First-principles data

At the DFT-PBEsol level, AgCoTe4 (P2/m) (1.5 GPa) shows a density of states within about 0.2 eV of the Fermi level of 0.542 states/eV per atom.

At the evGW0@r2SCAN level, wurtzite BeTe (P63mc) (+0.75% biaxial strain in the (11-20) plane) shows a calculated band gap of 3.32 eV. Experimentally, unstrained BeTe (zinc blende, F-43m) has a band gap of 2.8 eV (300 K, indirect, optical reflection).

At the DFT-r2SCAN level, CaZrGe2O7 (C2) (remark: doubtful) shows a hole mass (harmonic mean over directions) of 2.151 m_e.

According to DFT-PBEsol, Bi2Sc3S (Immm) has an elastic Debye temperature of 273.6 K.

At the rigid-ion Morse (force field) level, SiGeO4 (Cc) (-0.8% biaxial strain in the (001) plane) (remark: doubtful) shows a volume of 18.7 Å³ per atom.

At the SevenNet-0 (machine-learned potential) level, Mn5Si (R32) shows a formation energy of -0.17 eV per atom.

At the DFT (LDA) level, GeSi2C2Sn (I-4m2) shows a formation energy of 0.47 eV per atom.

According to DFT-PBEsol, TiMg6O8 (Fm-3m) (remark: doubtful) has an electron effective mass of 2.74 electron masses.

According to DFT-r2SCAN, ordered Sc0.5Al0.5N (R-3m) has a volume of 9.8 Å³ per atom.

At the PBEsol+D4+SOC level, GaB2NAs2 (P3m1) shows a formation energy of -0.24 eV per atom.

At the DFT-r2SCAN level, Sc2Se (P4/nmm) (on the lattice of Sc2S) (remark: without LO-TO splitting) shows a highest zone-center phonon of 279 cm⁻¹.

According to AM05, LiLaCaS3 (C2/m) (cell parameters taken from CaYLiS3) has a calculated smallest direct gap of 1.598 eV.

According to MS2, YTeCl (P4/nmm) has a hole mass (harmonic mean over directions) of 0.379 m_e.

At the GFN1-xTB (tight binding) level, B4P3N (Imm2) (under biaxial strain of +3% in the (010) plane) (remark: without LO-TO splitting) shows a highest zone-center phonon of 916 cm⁻¹.

At the MACE-MPA-0+D3(BJ) (machine-learned potential) level, WGaScO6 (P-31c) shows a lowest optical phonon at the zone centre (negative if imaginary) of 71.62 cm⁻¹.

According to DFT-PBEsol, Cu2Sc2Ba3O5S2 (I4/mmm) has an electron effective mass of 0.46 electron masses.

According to DFT-r2SCAN, MgCd2WO6 (R3) has a calculated band gap of 3.00 eV.

According to r2SCAN+SOC, In3Au2Sb (P-4m2) has a volume of 24.3 Å³ per atom.

According to DFT-r2SCAN, thortveitite-type In2Si2O7 (under uniaxial strain of -1.6% in the [010] direction) has a lowest optical phonon at the zone centre (negative if imaginary) of 110.4 cm⁻¹, a mean electronic relative permittivity of 3.223 and a long-wavelength refractive index (mean over directions) of 1.795.

According to DFT-PBEsol, AlCu5 (F-43m) has a volume of 12.4 Å³ per atom.

According to DFT-PBEsol, LiCsH4N2 (Pm) has a volume of 13.3 Å³ per atom.

According to HLE17, ZnCdTl2F6 (Fm-3m) has an electron effective mass of 0.73 electron masses.

At the DFT-HSE06 level, Al2ZnRhSr (I4mm) shows a volume of 20.3 Å³ per atom.

At the DFT-PBEsol level, La2SrBaSe6 (Cm) (remark: doubtful) shows an electron effective mass of 0.83 electron masses.

At the SOGGA11 level, NiCo3Fe2 (C2/m) shows a volume of 11.9 Å³ per atom.

According to DFT-PBEsol, GaLaTe2 (Pmc21) has a transverse speed of sound in a polycrystal of 2.248 km/s and an elastic Debye temperature of 243.8 K.

At the DFT-PBEsol level, Ba2SrZn3O6 (C2) shows an electron effective mass of 0.37 electron masses.

According to HSEsol, Pt3Ir6ZrHf2 (C2/m) (under biaxial strain of -1.5% in the (001) plane) has a density of states within about 0.4 eV of the Fermi level of 0.301 states/eV per atom, an energy relative to the unstrained cell of 15.59 meV/atom and a mean in-plane stress, positive in tension of -11.51 GPa.

According to DFT-r2SCAN, alpha′-InAg3 has a lattice constant a of 4.188 Å, a density of 9.908 g/cm³, a mean distance to the nearest neighbour of 2.962 Å, a shortest distance from Ag to its first shell of neighbours of 2.962 Å and a longest distance from Ag to its first shell of neighbours of 2.962 Å. When InAg3 (Pm-3m) is measured, a = 4.144 Å (diffraction).

According to DFT-HSE06, ZnCdOS (P4/nmm) has a lowest optical phonon at the zone centre (negative if imaginary) of -227.0 cm⁻¹.

At the DFT-r2SCAN level, CSi3 (P-6m2) shows a volume of 14.8 Å³ per atom.

According to DFT (LDA), RbLiO (P4/nmm) (remark: doubtful: it relaxed to a cell whose proportions differ from the given one's by over 8%; without LO-TO splitting) has a highest zone-center phonon of 580 cm⁻¹.